Simulation summary

hexagonal BN in P-6m2
functional: LDA
computed Eg: 4.16 eV
lab value: optical gap = 6.04 eV (deep-UV cryogenic micro-photoluminescence of the exciton)

AlAs, neutral aluminum self-interstitial, Al-rich environment, 32 atoms per supercell
functional: LDA
remark: doubtful: it includes the strain energy of another functional's geometry
energy of formation: 3.33 eV

monoclinic NbMoReS6 in Cm, 2D sheet, thickness 1 layer
functional: PBE+D3(BJ)
remark: doubtful
electron band mass: 0.75 m₀

monoclinic Ta3CN2 in Cm
functional: PBE
unit-cell edge length a: 5.216 Å
length of lattice vector b: 9.221 Å
lattice constant c: 2.935 Å

Cd2HgZn2S5 in R3m, (11-20) surface, 4.1 Å film
functional: PBE
computed min. direct gap: 2.002 eV

1T-PtSe2 in P-3m1, sheet, 3 layers
functional: r2SCAN+D3(BJ)
IP: 5.11 eV

(110) Rh surface, film thickness 10.7 Å
functional: PET-OMAD-S (machine-learned potential)
γ_surf: 2.64 J/m²

(001) FeB-type TiSi surface, film thickness 7.4 Å
functional: PBE
DOS near EF (about ±0.2 eV): 1.047 states/eV per atom

PtNiGeSi in P4mm
functional: PBE
average volume per atom: 14.2 Å³ per atom

YCrO3 in Pnma, (100) surface, 8.3 Å film
functional: MACE-MPA-0+D3(BJ) (machine-learned potential)
remark: not the ground state
γ_surf: 1.82 J/m²

Ti3NbAl2C2 in P3m1
functional: r2SCAN
DOS near EF (about ±0.2 eV): 0.333 states/eV per atom

BaSrO2, (11-20) film, about 8 Å thick ({110} on the underlying cubic axes)
functional: PBEsol
IP: 2.99 eV

β-Ge3N4 in P6_3/m, carbon dopant on a nitrogen site (site 2 of 2), 12.5% C-doped
functional: PBE
remark: doubtful
total spin moment ms of the cell: 0.111 Bohr magnetons
highest spin magnetic moment among all atomic sites: 0.100 Bohr magnetons

rhombohedral InAlS3 in R32
functional: PBE+D2
electron band mass: 0.14 m₀

Cs in Fm-3m, (110) surface, 10.7 Å film
functional: PBEsol
DOS near EF (about ±0.2 eV): 1.257 states/eV per atom

GeSc2SeTe3 in Imm2, (100) surface, 5.7 Å film
functional: PBEsol
mean nearest-neighbor separation: 2.665 Å
separation of the film's two opposite outermost atomic planes: 3.834 Å
minimum interatomic distance: 2.513 Å